Calculated properties

With r²SCAN, we obtain for a (1 0 0) slab of CuNb8Mo3O30(O2) (space group P1) a surface energy γ of 0.33 J/m2. With r²SCAN, we obtain for a neutral nitrogen vacancy (VN) in Ti2CuN (titanium copper nitride) (space group Cmcm) a change in net magnetic moment per vacancy of 0.00 Bohr magnetons. Calculations on Sn2Te5 (tin telluride) (space group C2/m) with HSE06 yield a computed smallest valence-to-conduction band separation at the same k-point of 0.81 eV and a computed Eg^SOC of 0.31 eV. Calculations on Zr4CN (space group Imma) with r²SCAN (remark: the magnetic order is undecided) yield a magnetic moment of 0.07 Bohr magnetons per atom. Calculations on SrYF5 (strontium yttrium fluoride) (space group C2/c) with r²SCAN yield a computed band gap of 8.04 eV. With r²SCAN+rVV10, we obtain for AgCdInS3 (space group Cc) a magnetic moment of 0.00 Bohr magnetons per atom. With r²SCAN, we obtain for the (001) surface of LiCuP (space group P4/nmm) (slab: large) a hydrogen adsorption energy calculated with the r²SCAN functional of -0.26 eV, a sulfur adsorption energy calculated with the r²SCAN functional of -1.01 eV and a hydrogen adsorption energy minus sulfur adsorption energy with the r2SCAN meta-GGA functional of 0.76 eV. Calculations on Li4NCl (space group R-3m) with r²SCAN yield a hole polaron level above the VBM of 0.68 eV and a hole self-trapping energy of 0.042 eV. When NaVO3 (C2/c) is measured, the formation enthalpy is -1151 kJ/mol, or -2.3868 eV/atom (298 K). With r²SCAN+rVV10, we obtain for β-sodium vanadium trioxide an enthalpy of formation of -2.51 eV per atom. Calculations on Y5Si2B8 (space group P4/mbm) with r²SCAN yield an enthalpy of formation of -0.75 eV per atom. With a hybrid's calculation of manganese's light (HSE06 ΔSCF on r²SCAN+U's structure, scaled to measurement), we obtain for CdZn2S3 (cadmium zinc sulfide) (space group Cc) a Mn²⁺ emission energy of 2.144 eV. With a calculation of effective masses (r²SCAN on HSE06's structure, without spin-orbit coupling), we obtain for Sr2CeO4 (distrontium cerium oxide) (space group Pbam) (remark: or more) an effective electron mass mn* in the direction of largest mass of 50 m_e.